Simulation summary

At the PBE0@PBE level, SnZnSi2O6 [C2/c] shows a calculated energy gap of 5.0 eV.

According to DFT (LDA), CoCuNi(100) [C2/m, No. 12] (18.3 Å film) has a calculated energy gap of 0.0 eV.

According to PBE0, chalcopyrite As2GeMg has a calculated energy gap of 2.2 eV.

According to DFT-PBEsol, Pd4Te3S5 [R3] has a calculated energy gap of 0.0 eV.

At the PBE0@PBE level, SeS [C2] shows a calculated energy gap of 2.4 eV.

According to hybrid DFT (HSE06), a sheet of 6H-CdI2 [P3m1] (3 layers) has a calculated energy gap of 3.3 eV. When bulk CdI2 (phase not stated) is measured, the band gap is 3.5 eV.

According to hybrid DFT (HSE06), Hf2SeS3 [P-3m1] has a calculated energy gap of 1.5 eV.

According to DFT-PBEsol, ordered Sc0.6Al0.4N [Immm, No. 71] has a calculated energy gap of 0.5 eV.

At the DFT-PBEsol level, a (001) thin film of Cu4Ni (about 11 Å thick ({311} on the underlying cubic axes)) shows a calculated energy gap of 0.0 eV.

At the hybrid DFT (HSE06) level, 2H-SSeW [P6_3mc, No. 186] shows a calculated energy gap of 1.3 eV. When SSeW (P3m1) is measured, the optical gap is 1.84 eV (film, 1 layer, photoluminescence band centre).

At the DFT (LDA) level, Sb2SSeTe [R3m] shows a calculated energy gap of 0.5 eV.

At the PBEsol+D3(BJ)-ATM level, AlAs(110) (16.2 Å film) shows a calculated energy gap of 0.9 eV. As measured, bulk AlAs (F-43m) has a band gap of 2.15 eV (300 K).